Computed values

DFT-PBEsol run on BaCaTi2O6 (space group P4/mmm, #123), -1% strain applied along the [001] axis finished: mean transverse normal strain = 0.245 %
DFT-PBE run on BaSrNb2O6 (space group Fm-3m) (remark: doubtful: it includes the strain energy of another functional's geometry) finished: E_f = -2.81 eV/atom
SevenNet-l3i5 (machine-learned potential) run on MgZn4S5 (space group R3m, #160) finished: lowest zone-center optical phonon frequency (negative if imaginary) = 43.64 cm^-1
DFT (r2SCAN) run on Fe4O3F5 (space group Amm2, #38), -2.25% strain applied along the [010] axis finished: calculated bandgap energy = 0.00 eV
DFT (r2SCAN) run on K2Mn3O4 (space group C2/c, #15) finished: largest local magnetic moment (spin contribution) = 4.360 μB
DFT-PBE run on Na2OsS4 (space group P-62m, #189) finished: cell volume per atom = 20.6 Å3/atom
DFT-PBE run on CdHg5S3Te3 (space group P3m1, #156) (remark: doubtful: it includes the strain energy of another functional's geometry) finished: E_f = -0.17 eV/atom
PET-OMat-S (machine-learned potential) run on CoPt2Ni9 (space group P4/mmm, #123) finished: G_VRH = 90.05 GPa, Young's modulus E in the Hill approximation = 235.4 GPa, single-crystal elastic constant C11 = 279.4 GPa, single-crystal elastic constant C12 = 164.1 GPa, single-crystal elastic constant C13 = 166.0 GPa, single-crystal elastic constant C33 = 280.5 GPa
PET-OMAD-S (machine-learned potential) run on GeSSe (space group C2), C2 order finished: incompressibility = 17 GPa
DFT-PBEsol run on Ge2Si3 (space group Imm2, #44), +1% strain along [001], no Poisson relaxation finished: average electron effective mass = 0.26 m0
GW (G₀W₀@PBE) run on Na2PtH6 (space group Fm-3m, #225) finished: calculated smallest direct gap = 6.613 eV
PET-OMat-S (machine-learned potential) run on CoNiAl2 (space group Pm, #6) finished: E_f = -0.62 eV/atom
PBE0@PBE run on ZrWO5 (space group Pm), -1% biaxial strain in the (001) plane finished: calculated bandgap energy = 3.07 eV
DFT-PBE run on hexagonal CsMgCl3, +1.5% strain applied along the [0001] axis finished: mh* (harmonic average over directions) = 2.377 m0, strain-induced change in total energy = 0.850 meV per atom, σ_uniaxial (tensile > 0) = 0.705 GPa
HSE06@PBE run on Na2KS3 (space group Amm2, #38) finished: calculated bandgap energy = 2.18 eV
GFN1-xTB (tight binding) run on GeSi2N4 (space group P21/m, #11), (001)-plane biaxial strain: +0.8% finished: average electron effective mass = 1.05 m0
MACE-MPA-0 (machine-learned potential) run on Sc2RuN2O2 (space group P-6m2, #187) finished: lowest zone-center optical phonon frequency (negative if imaginary) = -109.5 cm^-1
DFT-PBEsol run on ZnCdW2O6 (space group R32, #155), (0001)-plane biaxial strain: -1.5% finished: lattice parameter a = 5.451 Å, length of lattice vector c = 12.88 Å, calculated density = 9.644 g/cm^3, average nearest-neighbor distance ⟨dNN⟩ = 2.015 Å, minimum first-shell distance around Zn = 2.027 Å, maximum first-shell bond length around zinc = 2.027 Å
HSE06@PBE run on MgCdSSe (space group R3m, #160), -1.2% strain applied along the [0001] axis finished: calculated smallest direct gap = 2.593 eV
rev-vdW-DF2 run on WMoSe4 (space group P-6m2, #187) (remark: doubtful) finished: calculated bandgap energy = 0.85 eV; vs measured: Mo0.5W0.5Se2 (monolayer, P63/mmc): optical gap = 1.57 eV (monolayer, 300 K, photoluminescence)
SevenNet-l3i5+D3(BJ) (machine-learned potential) run on ScLuO3 (space group R-3c, #167) finished: G_VRH = 40.73 GPa, Young's modulus E in the Hill approximation = 111.2 GPa, single-crystal elastic constant C11 = 253.3 GPa, single-crystal elastic constant C12 = 207.1 GPa, single-crystal elastic constant C13 = 72.42 GPa, single-crystal elastic constant C33 = 147.8 GPa
DFT-PBEsol run on Cd2SSe (space group R-3m), on the lattice of Hg2SSe finished: average nearest-neighbor distance ⟨dNN⟩ = 2.771 Å, ⟨dNN⟩ (Cd site, 6-fold coordination) = 2.789 Å
revPBE run on GaAlN2 (space group R3m, #160), [11-20]–[1-100] shear strain: +4.5% finished: calculated bandgap energy = 2.62 eV
DFT (r2SCAN) run on SnBiSbSe4, 2D sheet (remark: doubtful) finished: EA = 4.94 eV